{"compound": "B19 IrMo", "space_group": "Pmma", "method": "MACE-MPA-0 (machine-learned potential)", "V/N [Å³ per atom]": 15, "observed": "volume = 14.64 Å³/atom (diffraction)"}
{"compound": "gamma-CuTi", "system": "-1.2% biaxial strain parallel to (110)", "method": "r2SCAN meta-GGA", "V/N [Å³ per atom]": 14, "observed": "unstrained CuTi (P4/nmm): volume = 14.22 Å³/atom (diffraction)"}